Calculated properties

ScCd3AlO6 [R3m] (at 8 GPa) was studied in HSE06, where its lowest optical phonon at the zone centre (negative if imaginary) equals 11.27 cm⁻¹.

HgGa2S2Se2 [#5] was studied in LDA (remark: doubtful: it includes the strain energy of another functional's geometry), where its formation energy equals -0.6 eV/atom.

Within r2SCAN, Ba2AuP [#225] (remark: without LO-TO splitting) is found to have a highest zone-center phonon frequency of 139 cm-1.

Within vdW-DF-cx, CuZrP2 [#129] is found to have a volume of 15 Å³/atom.

RbCaAt3 [P63/mmc] (on the lattice of CsCaAt3) was studied in r2SCAN, where its mean distance to the nearest neighbour equals 3.447 Å and its mean distance from the Rb site to its 12 nearest neighbours equals 4.463 Å.

rock-salt NaBr [Fm-3m] was studied in PBEsol, where its volume equals 26 Å³/atom. When NaBr (Fm-3m) is measured, the volume is 26.64 Å³/atom (diffraction).

Ga4AsN3 [#215] was studied in GFN1-xTB (tight binding), where its volume equals 15 Å³/atom.

Within PET-OMat-S (machine-learned potential), AgSbSn [#26] is found to have an elastic Debye temperature of 114.2 K.

MgHfO3 [#161] was studied in MACE-MPA-0 (machine-learned potential), where its formation energy equals -3.3 eV/atom.

LaTi2Si2N [#139] was studied in r²SCAN+D3(BJ), where its formation energy equals -0.7 eV/atom.

Pb6ZnSe7 [#139] was studied in HSE06, where its calculated smallest direct gap equals 1.116 eV.

Mg2LaNbO6 [#87] was studied in LDA (remark: doubtful: it includes the strain energy of another functional's geometry), where its formation energy equals -2.7 eV/atom.

Pd5InAs [#123] was studied in HSE06 (remark: doubtful: it includes the strain energy of another functional's geometry), where its formation energy equals -0.7 eV/atom.

Cd2AsAt [I-42d] was studied in SCAN, where its calculated band gap equals 0.5 eV.

Li2SnPbBr6 [#6] was studied in optB88-vdW, where its mean electron effective mass equals 0.65 m_e.

Within SCAN0, GaN [#136] is found to have a calculated band gap of 4.1 eV. In the lab, GaN (wurtzite, P63mc) shows a band gap of 3.4 eV (optical).

CaAg5 [#191] was studied in PET-OMAD-S (machine-learned potential) (remark: without LO-TO splitting), where its highest zone-center phonon frequency equals 219 cm-1.

Within PET-OMAD-S (machine-learned potential), Cd2Zn2Se3Te [#6] is found to have a bulk modulus of 52 GPa.

Ta2WSiC4 [#156] was studied in MACE-MPA-0 (machine-learned potential), where its lowest optical phonon at the zone centre (negative if imaginary) equals 48.94 cm⁻¹.

Within HSE12+SOC, CsYHgF6 [#149] (+2% [0001] uniaxial strain) is found to have a calculated smallest direct gap of 5.914 eV.

Within r2SCAN, Ti2NbIr [P42/mmc] is found to have a density of 9.824 g/cm³, a mean distance to the nearest neighbour of 2.596 Å, a lattice constant a of 5.059 Å, a lattice constant c of 5.031 Å and a mean distance from the Ti site to its 14 nearest neighbours of 2.933 Å.

Within LDA, Mg2AsP3 [C2] is found to have a hole mass (harmonic mean over directions) of 0.279 m_e.

Within HSE06, Mg4TaNbN6 [#8] (at a pressure of 5 GPa) is found to have a calculated smallest direct gap of 2.853 eV.

Pb2AlNbO6 [#225] (under +3.6% shear between [001] and [110]) was studied in PBEsol0, where its calculated smallest direct gap equals 4.679 eV.

Within r2SCAN, Ir2Al2Ge [#164] is found to have a volume of 16 Å³/atom.

RbZnP [#129] was studied in PBEsol, where its elastic constant C44 equals 11.07 GPa, its Poisson's ratio (Hill average) equals 0.210, its longitudinal speed of sound in a polycrystal equals 3.277 km/s, its transverse speed of sound in a polycrystal equals 1.986 km/s and its elastic Debye temperature equals 227.3 K.

Within r2SCAN, Pb2ZnSnSe4 [#10] is found to have a formation energy of -0.5 eV/atom.

Within PBEsol, Mg3VRh4 [#123] is found to have a phonon-limited resistivity at 300 K of 10 μΩ cm.

Within SCAN, Sc3PtO [#221] is found to have a volume of 16 Å³/atom.

CuAlBr4 [#82] was studied in LDA, where its bulk modulus equals 17 GPa.

Ti3TaZn2 [#164] was studied in HSE06, where its elastic constant C33 equals 235.3 GPa, its elastic constant C44 equals 65.81 GPa, its Poisson's ratio (Hill average) equals 0.296, its longitudinal speed of sound in a polycrystal equals 5.293 km/s, its transverse speed of sound in a polycrystal equals 2.847 km/s and its elastic Debye temperature equals 374.6 K.

Within PBEsol, Mo2Mn3Si [#166] is found to have a lowest optical phonon at the zone centre (negative if imaginary) of 132.4 cm⁻¹.